First-principles data

1. BiMg2FeO6 (space group No. 146): Boltzmann equation in r2SCAN proportion of κL due to wave-like phonon tunnelling at room temperature (Boltzmann equation, r2SCAN) 3.45 %, mean ratio of phonon line width to phonon frequency at room temperature (DFT-BTE, r2SCAN) 1.53 %
2. tetradymite-type Sb2Te2Se (space group R-3m): r2SCAN+rVV10 cell volume per atom 31 Å^3/atom; vs observed: volume = 30.32 Å³/atom (302 K, diffraction)
3. G-phase MnAl12: DFT (r2SCAN) magnetic moment 0.0 μ_B/atom
4. YNi4Ge2 (space group P42/mnm), (310) surface, no spin: DFT (r2SCAN) workfunction 4.0 eV
5. CdAl12O19 (space group P63/mmc), gap: HSE06, wavelength: 589, thickness: 500: r2SCAN+rVV10 with independent particles and HSE06's gap, at long wavelengths n(0) (IPA) 1.75, independent-particle birefringence Δn in the long-wavelength limit 0.006
6. Li7Cu5Mn12O32 (space group R3): r2SCAN+U cell volume per atom 10 Å^3/atom
7. cubic AlV2O4: DFT (r2SCAN) G-modulus 92 GPa, elastic modulus (E) 241 GPa
8. Cs2Cd3Te4 (space group No. 72): r2SCAN+rVV10 compression modulus 20 GPa
9. Lu2SiI2 (space group R-3m): r2SCAN, without spin-orbit coupling, over all directions electron effective mass m* 0.33 m0
10. ZnTa2O6 (space group P42/mnm): hybrid DFT (HSE06) ΔEf -2.6 eV/atom
11. Ag2TeO3 (space group No. 14): HSE06, with r2SCAN's spin-orbit correction calculated bandgap of the photodiode absorber 3.25 eV
12. GaSiO3 (space group No. 162): Boltzmann equation in r2SCAN proportion of κL due to wave-like phonon tunnelling at room temperature (Boltzmann equation, r2SCAN) 1.02 %, κL anisotropy (max/min) at room temperature from the r²SCAN phonon BTE 1.66, lowest principal lattice thermal conductivity at room temperature from the phonon Boltzmann equation with r2SCAN force constants 30.01 W/m-K, mean ratio of phonon line width to phonon frequency at room temperature (DFT-BTE, r2SCAN) 0.72 %, isotropic average of the lattice thermal conductivity at room temperature at the r2SCAN level 43.14 W/m-K
13. Rh2Pt7 (space group C2/m): r2SCAN+rVV10 magnetic moment 0.5 μ_B/atom
14. Sc3AlO6 (space group R-3), (21-31) surface: DFT (r2SCAN) ionisation energy 6.1 eV
15. Nd4Pd3Ga (space group Pmm2): isotropic Eliashberg theory in r2SCAN superconducting critical temperature Tc (isotropic Migdal–Eliashberg, r2SCAN) 0.9 K
16. ZrOS (space group No. 198): DFT (r2SCAN) ρ 4.94 g/cc, ΔE vs. competing phases -30 meV/atom, cohesive energy 6.63 eV/atom; vs observed: density = 4.87 g/cm³ (cubic)
17. Pr2SeS2 (space group No. 62): hybrid DFT (HSE06) ΔEf -2.3 eV/atom
18. Sr6CdHf(BO3)6 (space group No. 148): a fit to the RPA's screening (on r2SCAN's bands) range-separation parameter of the model dielectric function 1.43 Å⁻¹
19. Ag2HgGeTe4 (space group No. 82), (101) facet: r2SCAN+rVV10 surface energy σ 0.3 J/m2
20. In3Te2Se2 (space group No. 12), wavelength: 633, thickness: 10: r2SCAN+rVV10, from the optical spectrum Drude plasma frequency 3.47 eV
21. In4Se3 (space group No. 58): HSEsol magnetic moment 0.0 μ_B/atom
22. Na2ZnSiTe4 (space group No. 121), (100) facet: r2SCAN+rVV10 surface energy σ 0.3 J/m2
23. Y4CuS3 (space group No. 65): DFT (r2SCAN) (remark: without scattering by electrons; metallic, and in good metals electrons carry most of the heat; the lattice part leaves out scattering by electrons, so may be too high) r2SCAN-BTE κl ∥ a at room temperature 13.38 W/m-K, lattice contribution to the thermal conductivity along b at room temperature (Boltzmann transport, r2SCAN meta-GGA) 13.02 W/m-K, r2SCAN BTE lattice thermal conductivity along c at room temperature 13.92 W/m-K, Tr(κL)/3 of the isotopically pure material at room temperature (BTE, r2SCAN functional) 13.53 W/m-K, maximum directional lattice thermal conductivity at room temperature from the Boltzmann transport equation with r2SCAN 13.92 W/m-K
24. Al2GeTe (space group No. 122): HSEsol total (electronic + ionic) dielectric constant 12